Computed values

| compound | symmetry | system | functional | remark | result | experiment |
|---|---|---|---|---|---|---|
| Zr2SiN4 | Fd-3m | - | HSE06 | - | calculated bandgap energy 0.00 eV | - |
| LaCoNi4 | Cmmm | (041) surface | r²SCAN | - | WF 3.63 eV | - |
| LaHfFe2 | I4/mmm | - | r²SCAN | - | max. atomic moment 2.63 Bohr magnetons; μ_0M 0.60 T; abs((N_↑ − N_↓)/(N_↑ + N_↓)) at E_F 15 %; min(E_non-FM) − E_FM 31 meV per magnetic atom | - |
| MgCrF5 (magnesium chromium fluoride) | C2/c | - | r2SCAN+U | the crystal is unstable | energy required to liberate one F2 molecule 7.89 eV per molecule | - |
| tetragonal scheelite bismuth vanadium tetraoxide | - | - | r²SCAN | - | shear modulus 47 GPa; modulus of elasticity in tension 126 GPa | - |
| TiW2O7 | Cmmm | - | r2SCAN+U+rVV10 | - | density ρ 6.97 g cm⁻³; decomposition energy (negative if stable) 201 meV/atom; electronic density of states at the Fermi level N(E_F) 0.10 per eV per atom | - |
| Pb3(PO4)2 | C2/c | - | r2SCANh | - | calculated bandgap energy 4.60 eV | - |
| BiCuTiO4 (bismuth copper titanium oxide) | Pc | - | r2SCAN+rVV10 | - | density ρ 7.04 g cm⁻³; decomposition energy (negative if stable) 57 meV/atom; cohesion energy 5.31 eV atom⁻¹ | - |
| MgSb2S4 | Pnma | - | r2SCAN+rVV10 | - | bulk modulus K 37 GPa | - |
| tungstia | P6mm | - | GW (G0W0 from r2SCAN) | - | calculated bandgap energy 3.73 eV | WO3 (monoclinic, P21/c): band gap 2.8 eV |
| TlFeO(CO3) | P21212 | - | r2SCAN+U | - | density ρ 6.27 g cm⁻³ | - |
| Ca2TiReO6 (calcium titanium rhenium oxide) | P-1 | - | r²SCAN | - | volume 11.1 Å^3/atom | - |
| LaLuV2O6 (lanthanum lutetium vanadium oxide) | P21 | - | r2SCAN+U | - | volume 11.6 Å^3/atom | - |
| tribarium diarsenide | P-3m1 | spin-restricted | r²SCAN | - | volume 38.2 Å^3/atom | - |
| intermetallic ZrTi2 | P6/mmm | - | r²SCAN | - | formation energy from the elements 0.03 eV atom⁻¹ | - |
| Li3WO4(OH) | P63mc | - | the RPA on the volume (on r2SCAN's orbitals) | - | RPA equilibrium volume 14.38 Å^3/atom | - |
| Cs2ErGaBr6 (cesium erbium gallium bromide) | P21/c | - | r²SCAN | - | formation energy from the elements -1.83 eV atom⁻¹ | - |
| FeTa3O6F6 | P-1 | - | r²SCAN | - | max. atomic moment 4.06 Bohr magnetons; μ_0M 0.00 T; min(E_non-FM) − E_FM -1 meV per magnetic atom | - |
| hafnium(IV) oxide | Pbcn | spin-restricted | r2SCAN+rVV10 | - | density ρ 9.59 g cm⁻³; cohesion energy 7.96 eV atom⁻¹ | HfO2 (phase not stated): cohesive energy 7.815 eV per atom (heats of formation); HfO2 (tetragonal, P42/nmc): density 10 g/cm³ (high-temperature form) |
| BaCoO2 (barium cobalt oxide) | I-42d | - | HSE06 | - | HSE06-calculated average altermagnetic (AM) splitting of opposite-spin bands 0.005 eV | - |
| Cr2MnGe (chromium manganese germanide) | P21/m | - | r²SCAN | - | volume 14.6 Å^3/atom | - |
| Pt2MnIn | I4/mmm | - | r²SCAN | - | volume 16.1 Å^3/atom | - |
| SrMn3HfN5 (strontium manganese hafnium nitride) | Cmcm | - | r²SCAN | - | electronic density of states at the Fermi level N(E_F) 0.174 per eV per atom | - |
| Hg3Cd4Te6I2 | P3m1 | - | r²SCAN | - | formation energy from the elements -0.42 eV atom⁻¹ | - |
| MgMoN2 (magnesium molybdenum nitride) | P63/mmc | - | r²SCAN | - | volume 9.6 Å^3/atom | volume 9.68 Å³/atom (298 K, diffraction) |
| Ba2AgSbO5 | Cmmm | - | r²SCAN | - | density ρ 6.67 g cm⁻³; cohesion energy 4.70 eV atom⁻¹ | - |
| ordered GeTe0.25Se0.75(11-20) | R3m | - | r2SCAN+rVV10 | - | E_surf 0.41 J/m^2 | - |
| Fe4Ti3O12 (iron titanium oxide) | P1 | - | r2SCAN+U | - | formation energy from the elements -2.28 eV atom⁻¹ | - |
| Ba5B29O4 | C2 | - | r²SCAN | - | net spin moment 0.00 Bohr magnetons per atom | - |
| MnFeIn2O6 (manganese iron indium oxide) | P31m | - | r2SCAN+U | - | calculated bandgap energy 0.99 eV | - |
| CuCoInO4 | Imma | - | r2SCAN+U | the magnetic order is undecided | max. atomic moment 2.49 Bohr magnetons; μ_0M 0.00 T; min(E_non-FM) − E_FM -50.8 meV per magnetic atom | - |
| Mg7V5O12 (magnesium vanadium oxide) | Cm | - | r2SCAN+U | - | bulk modulus K 174 GPa | - |